| compound | symmetry | system | experimental value | method | remark | result |
|---|---|---|---|---|---|---|
| Fe9CoPt2 | P4/mmm | Mn substituting for Fe (site 3 of 4), 1 in 18 | - | PBEsol | - | cell length a 4.025 Å; unit-cell edge length c 8.951 Å; average nearest-neighbor distance at the 14-coordinate dopant site 2.721 Å; atomic volume change ΔΩ/Ω0 0.349 % |
| chalcopyrite ZnGeSb2 | I-42d | - | - | r²SCAN | - | cell length a 6.129 Å; unit-cell edge length c 12.12 Å |
| Cs2CuAuCl6 | I4/mmm | - | - | r²SCAN | - | cell length a 7.214 Å; unit-cell edge length c 10.87 Å |
| Hf3NbO | R-3m | - | - | r²SCAN | - | cell length a 6.264 Å; unit-cell edge length c 7.678 Å; D_calc 12.30 g/cm³; average distance from each atom to its closest neighbor 2.399 Å; mean separation ⟨d⟩ between niobium and its 12 closest neighbors 3.133 Å |
| α-NaHg | - | - | a = 7.19, b = 10.79, c = 5.21 Å (diffraction, on the paper's own axes) | PBEsol | - | cell length a 7.152 Å; b-axis lattice constant 10.72 Å; unit-cell edge length c 5.141 Å; D_calc 7.533 g/cm³; average distance from each atom to its closest neighbor 3.059 Å; minimum nearest-neighbour distance 2.995 Å |
| TiIrCuAl | F-43m | - | - | r²SCAN | - | cell length a 6.061 Å |
| MgHf2C | P6_3/mmc | - | - | r²SCAN | - | cell length a 3.278 Å; unit-cell edge length c 15.65 Å |
| MgMnC2O6 | R-3 | N substitutional on O, site fraction 1/18 | - | r²SCAN | - | cell length a 4.674 Å; unit-cell edge length c 15.21 Å; average distance from the dopant atom to the nearest neighboring atom 1.312 Å; atomic volume change ΔΩ/Ω0 -1.240 % |
| CsCeS2 | R-3m | - | a = 4.262, c = 24.025 Å | PBEsol | - | cell length a 4.180 Å; unit-cell edge length c 23.81 Å; D_calc 4.662 g/cm³; average distance from each atom to its closest neighbor 2.990 Å; minimum nearest-neighbour distance 2.831 Å |
| CdHg2S2Se | Cmc21 | Cl substituting for Se, 1 in 6 | - | r²SCAN | - | cell length a 12.78 Å; b-axis lattice constant 7.374 Å; unit-cell edge length c 6.956 Å; average nearest-neighbor distance at the 4-coordinate dopant site 2.923 Å; atomic volume change ΔΩ/Ω0 1.370 % |
| PbO2 (lead dioxide) | Pnma | Zr substitutional on Pb, site fraction 1/8 | - | r²SCAN | - | cell length a 7.975 Å; b-axis lattice constant 3.530 Å; unit-cell edge length c 5.622 Å; average nearest-neighbor distance at the 7-coordinate dopant site 2.183 Å; atomic volume change ΔΩ/Ω0 -1.061 % |
| IrPdNi2Si2 | P4mm | Ge substitutional on Si (next to 1 Ir, 4 Ni and 4 Pd), site fraction 1/8 | - | r²SCAN | - | cell length a 3.505 Å; unit-cell edge length c 6.077 Å; average nearest-neighbor distance at the 9-coordinate dopant site 2.479 Å; atomic volume change ΔΩ/Ω0 0.895 % |
| mixed-valence perovskite CsAuI3 | - | - | a = 8.285, c = 12.085 Å (tetragonal distorted perovskite, single crystal, 298 K, single-crystal X-ray diffraction) | r²SCAN | - | cell length a 8.354 Å; unit-cell edge length c 12.27 Å; D_calc 5.512 g/cm³; average distance from each atom to its closest neighbor 2.964 Å; average distance between each I atom and its closest neighbour 2.658 Å |
| Sc3ZnN2 | P6_3/mmc | Al substitutional on Zn, site fraction 1/8 | - | PBEsol | - | cell length a 3.167 Å; unit-cell edge length c 19.39 Å; average nearest-neighbor distance at the 12-coordinate dopant site 3.088 Å; atomic volume change ΔΩ/Ω0 0.332 % |
| Mg6ZrO8 | Fm-3m | P substitutional on O (5-fold site), site fraction 1/32 | - | HSE06 | - | cell length a 8.645 Å; average nearest-neighbor distance at the 5-coordinate dopant site 2.472 Å; atomic volume change ΔΩ/Ω0 2.515 % |
| Yb5Ag3 | Fmmm | Ca substituting for Yb (9-fold site), 1 in 20 | - | PBEsol | - | cell length a 10.87 Å; b-axis lattice constant 10.87 Å; unit-cell edge length c 14.21 Å; average nearest-neighbor distance at the 9-coordinate dopant site 3.341 Å; atomic volume change ΔΩ/Ω0 0.448 % |
| V2WMoTe8 | P3m1 | Ta substitutional on Mo, site fraction 1/4 | - | r2SCAN+rVV10 | - | cell length a 3.585 Å; unit-cell edge length c 27.99 Å; average nearest-neighbor distance at the 6-coordinate dopant site 2.761 Å; atomic volume change ΔΩ/Ω0 0.188 % |
| BaAl2Ti2O8 | P-3 | Si substitutional on Al, site fraction 1/4 | - | r²SCAN | - | cell length a 5.529 Å; unit-cell edge length c 7.987 Å; average nearest-neighbor distance at the 4-coordinate dopant site 1.634 Å; atomic volume change ΔΩ/Ω0 -0.576 % |
| Ta5Ti3C8 | R3m | P substitutional on C (site 2 of 8), 12.5% P substitution | - | r²SCAN | - | cell length a 3.160 Å; unit-cell edge length c 63.19 Å; average nearest-neighbor distance at the 6-coordinate dopant site 2.558 Å; atomic volume change ΔΩ/Ω0 5.647 % |
| Ni3Sn-type Ti3In | - | Sc substitutional on Ti, site fraction 1/18 | - | r²SCAN | - | cell length a 5.926 Å; unit-cell edge length c 4.794 Å; average nearest-neighbor distance at the 12-coordinate dopant site 2.992 Å; atomic volume change ΔΩ/Ω0 1.435 % |
| Ti2Ni | Fd-3m | Bi substitutional on Ti (14-fold site), site fraction 1/16 | - | r²SCAN | - | cell length a 11.29 Å; average nearest-neighbor distance at the 14-coordinate dopant site 2.945 Å; atomic volume change ΔΩ/Ω0 1.356 % |
| Fe3Co2Pd | P4/mmm | Pt substitutional on Fe (site 3 of 3), 8.33% Pt substitution | - | PBEsol | - | cell length a 2.703 Å; unit-cell edge length c 19.53 Å; average nearest-neighbor distance at the 14-coordinate dopant site 2.683 Å; atomic volume change ΔΩ/Ω0 1.421 % |
| ScZr2Al3 | Imma | - | - | r²SCAN | - | cell length a 4.294 Å; b-axis lattice constant 8.336 Å; unit-cell edge length c 12.89 Å; D_calc 4.437 g/cm³; average distance from each atom to its closest neighbor 2.984 Å; mean separation ⟨d⟩ between zirconium and its 12 closest neighbors 3.005 Å |
| L10 TaIr | - | Nb substitutional on Ta, 25% Nb substitution | - | r²SCAN | - | cell length a 2.870 Å; unit-cell edge length c 3.845 Å; average nearest-neighbor distance at the 12-coordinate dopant site 2.820 Å; atomic volume change ΔΩ/Ω0 0.024 % |
| Sc2Zn3Al | P63/mmc | - | - | r²SCAN | - | cell length a 5.267 Å; unit-cell edge length c 8.409 Å; D_calc 5.147 g/cm³; average distance from each atom to its closest neighbor 2.704 Å; minimum nearest-neighbour distance 2.528 Å |
| KFeO2 (potassium ferrite) | I-42d | Co substitutional on Fe, site fraction 1/8 | - | HSE06 | - | cell length a 5.644 Å; unit-cell edge length c 7.944 Å; average nearest-neighbor distance at the 4-coordinate dopant site 1.846 Å; atomic volume change ΔΩ/Ω0 -0.724 % |
| In5Ga3As3Sb5 | Cm | - | - | r²SCAN | - | cell length a 28.97 Å; b-axis lattice constant 4.401 Å; unit-cell edge length c 7.637 Å |
| Ti4GaC2Se | P-6m2 | - | - | r²SCAN | - | cell length a 3.167 Å; unit-cell edge length c 12.48 Å; D_calc 5.578 g/cm³; average distance from each atom to its closest neighbor 2.284 Å; minimum nearest-neighbour distance 2.134 Å |
| cubic inverse perovskite Ca3GeO | - | - | a = 4.728 Å (diffraction) | r²SCAN | - | cell length a 4.715 Å; D_calc 3.308 g/cm³; average distance from each atom to its closest neighbor 2.553 Å; mean separation ⟨d⟩ between germanium and its 12 closest neighbors 3.334 Å |
| SrRuSn3 | I4mm | - | - | r²SCAN | - | cell length a 4.831 Å; unit-cell edge length c 11.10 Å |
| SrCu2B2O6 | I4/mcm | - | a = 9.001, c = 6.655 Å (diffraction) | r²SCAN | not the ground state | cell length a 9.018 Å; unit-cell edge length c 6.646 Å |
| BaMgAu | P-6m2 | K substitutional on Ba, site fraction 1/8 | - | r²SCAN | - | cell length a 4.747 Å; unit-cell edge length c 4.821 Å; average nearest-neighbor distance at the 12-coordinate dopant site 3.657 Å; atomic volume change ΔΩ/Ω0 -0.535 % |